First-principles data

LiSAF (LiSAF), with the lattice vectors of LiCaAlF6 by PBE -> calculated direct band gap 7.847 eV [experimental value: unstrained LiSrAlF6 (P-31c): optical gap = 10.4 eV (optical absorption edge)]
HfSiTe, sheet, +1% biaxial strain in its plane by r2SCAN -> average nearest-neighbour interatomic distance 2.777 Å, z_max − z_min of the atomic positions 6.911 Å, shortest Hf nearest-neighbour distance 2.782 Å, longest Hf–neighbour distance in the first coordination sphere 2.944 Å
monoclinic SnGe2Se3 (No. 8), under biaxial strain of -1.6% in the (001) plane by PBE -> average volume per atom 25.1 Å3/atom
monoclinic ordered GaSe0.25S0.75 (No. 6) by r2SCAN -> lowest zone-center optical phonon frequency (negative if imaginary) 63.12 cm-1
NbSiO4 (P2) by PBEsol -> average volume per atom 17.8 Å3/atom
rhombohedral AsI3 (arsenic triiodide) (No. 148), at 1 GPa by r2SCAN -> directionally averaged hole effective mass (harmonic mean) 0.903 mₑ
monoclinic ordered In0.375Al0.625Sb (No. 8), under biaxial strain of +3% in the (010) plane by PBEsol -> average volume per atom 32.4 Å3/atom
orthorhombic ordered ZnS0.5Se0.5 (No. 31) by PBE -> average volume per atom 21.8 Å3/atom
HfSnO4 (P21/c), +1% uniaxial strain along [001] by PBEsol (remark: without LO-TO splitting) -> top zone-centre optical mode 763 cm-1
tetragonal RuFe2Co (No. 123) by SevenNet-0 (machine-learned potential) (remark: doubtful: it relaxed to a cell whose proportions differ from the given one's by over 8%) -> modulus of rigidity (Hill average) 41.85 GPa, isotropic Young's modulus in the Voigt–Reuss–Hill (VRH) scheme 116.7 GPa, second-order elastic constant C11 238.8 GPa, second-order elastic constant C12 207.1 GPa, second-order elastic constant C13 167.3 GPa, second-order elastic constant C33 176.8 GPa
rhombohedral FeMnSSe (No. 160), under biaxial strain of +1.2% in the (10-10) plane by PBEsol -> average volume per atom 14.6 Å3/atom
ScTeCl, nanosheet, with the lattice vectors of GaTeCl by PBE -> electron affinity χ 5.16 eV
cubic Cu2PdSn (No. 225) by PBEsol -> average volume per atom 14.5 Å3/atom
wolframite-type magnesium tungstate, under biaxial strain of +1.6% in the (100) plane by PBEsol -> average volume per atom 11.1 Å3/atom [experimental value: unstrained MgWO4 (P2/c): volume = 10.98 Å³/atom (diffraction)]
inverse Heusler Mn2CoAl, under biaxial strain of +2.4% in the (001) plane by r2SCAN (remark: doubtful) -> lowest zone-center optical phonon frequency (negative if imaginary) 165.0 cm-1
SnSb2Te4, nanosheet by PET-OMat-S (machine-learned potential) -> average in-plane Young's modulus of the sheet 56.94 N/m